DFT (PBEsol) predicts that cubic indium aluminum arsenide (InAl3As4) (P-43m, cubic) (remark: without LO-TO splitting) has an ω_max(Γ) of 360 cm⁻¹.
HSE06 hybrid DFT gives triclinic aluminum gallium selenide (AlGa3Se6) (P1, triclinic) (keeping the AlGa3S6 lattice) (remark: without LO-TO splitting) an ω_max(Γ) of 431 cm⁻¹.
HSE06 hybrid DFT predicts that tetragonal HfAu5Al4 intermetallic (P4/mmm, tetragonal) (keeping the HfIr5Al4 lattice) has a computed band gap of 0.00 eV.
revTPSS predicts that orthorhombic GaAl3Sb3As (Pmm2, orthorhombic) (+0.75% isotropic strain within the (100) plane) has a volume of 28.0 Å³ per atom.
DFT (PBEsol) predicts that tetragonal Ta2Sn intermetallic (I4/mmm, tetragonal) has a c13 of 117.5 GPa, a c33 of 315.1 GPa, a c44 of 98.85 GPa, a Hill-averaged Poisson ratio of 0.284, a longitudinal sound speed in the polycrystalline material of 4.583 km/s and a polycrystalline transverse sound velocity of 2.519 km/s.
PET-OMat-S (machine-learned potential) gives orthorhombic niobium tantalum tungsten silicide (NbTaW2Si2) (Fmm2, orthorhombic) a volume of 15.4 Å³ per atom.
HSEsol+SOC gives monoclinic Ga2AlInAs3Sb (Cm, monoclinic) (-1% isotropic strain within the (100) plane) a computed band gap of 0.98 eV.
DFT (PBEsol) predicts that tetragonal rhodium silicide (Rh3Si) (I4/mcm, tetragonal) has a ΔH_f of -0.54 eV atom⁻¹.
BEEF-vdW gives Al4NP2As (P-4m2) (remark: without LO-TO splitting) an ω_max(Γ) of 508 cm⁻¹.
HSE06 hybrid DFT predicts that trigonal InGa3N3Sb (P3m1, trigonal) has a computed band gap of 0.00 eV.
vdW-DF2 gives rhombohedral Ge3H12GaN (R3m, rhombohedral) a m_e* of 0.45 m_e.
r2SCAN meta-GGA predicts that hexagonal manganese nitride (Mn2N) (P6_3/mmc, hexagonal) (+1.2% isotropic strain within the (0001) plane) (remark: without LO-TO splitting) has an ω_max(Γ) of 565 cm⁻¹.
DFT (PBEsol) predicts that cubic Hf3TiCN3 (Pm-3m, cubic) (keeping the Hf3ZrCN3 lattice) has a DOS within ~0.2 eV of E_F of 0.375 states/eV per atom.
PBEsol+SOC gives tetragonal WMn2Pt intermetallic (P4/mmm, tetragonal) (+1.6% uniaxial deformation along [110], cell otherwise fixed) a DOS within ~0.2 eV of E_F of 0.825 states/eV per atom, a maximum local spin moment of 1.224 Bohr magnetons and a highest atom-resolved orbital moment m_L in absolute value of 0.020 Bohr magnetons.
r2SCAN+SOC predicts that trigonal RbCdSbCl6 (P312, trigonal) has a m_e* of 1.59 m_e.
DFT-LDA predicts that hexagonal YSH (P6_3/mmc, hexagonal) has a min. optical phonon freq. at Γ (imag. as negative) of 137.4 cm⁻¹.
Experimentally, NbTe2 (monoclinic distorted 1T, C2/m) has a highest zone-centre phonon of 254.1 cm⁻¹ (Raman spectroscopy). HSE06+D3(BJ) predicts that NbTe2 (R3m) (remark: without LO-TO splitting) has an ω_max(Γ) of 275 cm⁻¹.
PET-OMat-S (machine-learned potential) predicts that trigonal cesium potassium sodium antimonide (CsKNaSb) (P-3m1, trigonal) (uniaxially strained by -4.5% along [11-20]) has a min. optical phonon freq. at Γ (imag. as negative) of 28.78 cm⁻¹.
Experiment gives unstrained InN (P63mc) a band gap of 0.71 eV (10 K). HSE06 hybrid DFT gives wurtzite InN (P63mc) (+1.5% uniaxial strain along [1-100]) a computed direct band gap of 0.647 eV.
r2SCAN meta-GGA predicts that rhombohedral C5Ge3Si2 (R3m, rhombohedral) has a calculated density of 4.816 g cm⁻³, an average nearest-neighbor distance ⟨d_NN⟩ of 1.918 Å, a unit-cell parameter a of 2.749 Å, a length of lattice vector c of 52.83 Å and an average distance from the C site to its 4 nearest neighbors of 1.711 Å.
HSE06 hybrid DFT gives monoclinic LiHF (C2/m, monoclinic) a computed band gap of 9.33 eV.
r2SCAN meta-GGA predicts that alpha-Sr2VO4 (+2% isotropic strain within the (001) plane) has a net magnetic moment μ of 0.14 μB/atom.
PET-OMat-S (machine-learned potential) gives BaPtZn2Sn (I4mm) an incompressibility of 57 GPa.
DFT (PBEsol) gives tetragonal lithium copper gallium selenide (LiCuGa2Se4) (I-42m, tetragonal) (remark: without LO-TO splitting) an ω_max(Γ) of 386 cm⁻¹.
HSE06 hybrid DFT predicts that tetragonal ZnSiBi2 (I-42d, tetragonal) has a volume of 30.6 Å³ per atom.
Measurements on unstrained Ge (diamond, Fd-3m) find a highest zone-centre phonon of 300.7 cm⁻¹ (single crystal, 298 K, Raman scattering). DFT-LDA gives 4H-Ge (-2.4% uniaxial deformation along [11-20], cell otherwise fixed) (remark: without LO-TO splitting) an ω_max(Γ) of 298 cm⁻¹.
In the lab, LiAsSe2 (Cc) shows a volume of 21.74 Å³/atom (100 K, diffraction). PET-OMAD-S (machine-learned potential) gives rhombohedral LiAsSe2 (R3m, rhombohedral) a volume of 20.6 Å³ per atom.
DFT-LDA predicts that rhombohedral tantalum sulfide (TaS2) (R-3m, rhombohedral) has a DOS within ~0.4 eV of E_F of 0.470 states/eV per atom.
DFT-LDA gives hexagonal BSe (P6_3/mmc, hexagonal) (remark: doubtful: it includes the strain energy of another functional's geometry) a ΔH_f of 0.99 eV atom⁻¹.
HSE06 hybrid DFT predicts that LuHfZr2N (P4/mmm) (remark: doubtful: it includes the strain energy of another functional's geometry) has a ΔH_f of -0.63 eV atom⁻¹.
WC gives cubic BaSrCuAg intermetallic (F-43m, cubic) a min. optical phonon freq. at Γ (imag. as negative) of 49.24 cm⁻¹.
TASK gives AgInSTe (I212121) a computed band gap of 1.31 eV.